Simulation summary

DFT-r2SCAN run on MgAg2SnSe4 [I-42m] finished: E_form = -0.58 eV atom⁻¹
PET-OMat-S (machine-learned potential) run on Au3AgIn5 [I-4m2] finished: E_form = -0.21 eV atom⁻¹
revTPSS run on Hf3AlN2 [Immm] (remark: doubtful: it includes the strain energy of another functional's geometry) finished: E_form = -0.90 eV atom⁻¹
PET-OMat-S (machine-learned potential) run on Co2Rh5Pt [I4/mmm] finished: E_form = 0.02 eV atom⁻¹
PET-MAD-S 1.6 (machine-learned potential) run on SrPb2SnTe3S [Pm] finished: E_form = -0.86 eV atom⁻¹
DFT-r2SCAN run on Pb2ZnSnS4 [R-3m] finished: E_form = -0.56 eV atom⁻¹
optB88-vdW run on ordered HgSe0.375Te0.625 [P3m1] (remark: doubtful: it includes the strain energy of another functional's geometry) finished: E_form = -0.06 eV atom⁻¹
PET-OMat-S (machine-learned potential) run on V3Se2Te4 [P3m1] (remark: doubtful: it includes the strain energy of another functional's geometry) finished: E_form = -0.42 eV atom⁻¹
DFT-PBEsol run on Cu3BiS4 [P-43m] finished: E_form = -0.24 eV atom⁻¹
DFT-r2SCAN run on Fe3Co2Pt6Ni [Amm2] (remark: doubtful: it includes the strain energy of another functional's geometry) finished: E_form = -0.25 eV atom⁻¹
DFT-r2SCAN run on Mn6NiBi2 [P-62m] (remark: not the ground state; doubtful: it relaxed to a cell whose proportions differ from the given one's by over 8%) finished: E_form = 0.07 eV atom⁻¹
DFT-PBEsol run on RuNiAl2 [P4/mmm] finished: E_form = -0.69 eV atom⁻¹
SevenNet-0 (machine-learned potential) run on ordered W0.25Mo0.75S1.75Te0.25 [Pm] (remark: doubtful: it includes the strain energy of another functional's geometry) finished: E_form = -0.81 eV atom⁻¹
DFT-r2SCAN run on WCrOs [Imma] finished: E_form = 0.19 eV atom⁻¹
DFT-r2SCAN run on ordered KAlSe1.5S0.5 [Pm] finished: E_form = -1.34 eV atom⁻¹
r2SCAN-L run on A15 Nb3Sn finished: E_form = -0.18 eV atom⁻¹; vs measured: NbSn0.3333 (alloy, Pm-3n): formation enthalpy = -21.59 kJ/mol (298 K, Knudsen effusion mass spectrometry at high temperature)
SevenNet-l3i5 (machine-learned potential) run on Mn3Fe2Ni [I4/mmm] finished: E_form = 0.04 eV atom⁻¹
r2SCAN+D3(BJ) run on B5P2AsSb2 [Imm2] finished: E_form = 0.02 eV atom⁻¹
PET-MAD-S 1.6 (machine-learned potential) run on Ba2Ag3Se2Te2 [I4/mmm] finished: E_form = -0.90 eV atom⁻¹
DFT-HSE06 run on Sc2IrCu [Fm-3m] finished: E_form = -0.80 eV atom⁻¹
RPA@r2SCAN run on ZnHfO3 [R-3] (remark: doubtful: it includes the strain energy of another functional's geometry) finished: E_form = -2.85 eV atom⁻¹
DFT-PBEsol run on BaCuSbTe3 [P21/m] finished: E_form = -0.64 eV atom⁻¹
DFT-PBEsol run on ordered Hf0.5Ti0.5Pd2 [P42/mmc] finished: E_form = -0.73 eV atom⁻¹
rev-vdW-DF2 run on RePtS2Se2 [Pm] finished: E_form = -0.24 eV atom⁻¹
TPSS run on CaAgO2 [P4/mmm] finished: E_form = -1.56 eV atom⁻¹
PET-OMat-S (machine-learned potential) run on ordered Zr0.5Ti0.5Co [P42/mmc] finished: E_form = -0.32 eV atom⁻¹
PET-OMat-S (machine-learned potential) run on TaPt2Pd [Pmmn] finished: E_form = -0.70 eV atom⁻¹
vdW-DF-cx run on K2AlH5 [P4/mmm] finished: E_form = -0.35 eV atom⁻¹
DFT-r2SCAN run on Pt2IrNiSi4 [Pm] finished: E_form = -0.68 eV atom⁻¹
MACE-MPA-0 (machine-learned potential) run on Hf5Ga2B3 [R-3m] finished: E_form = -0.50 eV atom⁻¹
DFT (LDA) run on CdNi2Al [P4/mmm] finished: E_form = -0.38 eV atom⁻¹
DFT-PBEsol run on ordered Cd0.2Hg0.8S0.6Te0.4 [Imm2] finished: E_form = -0.20 eV atom⁻¹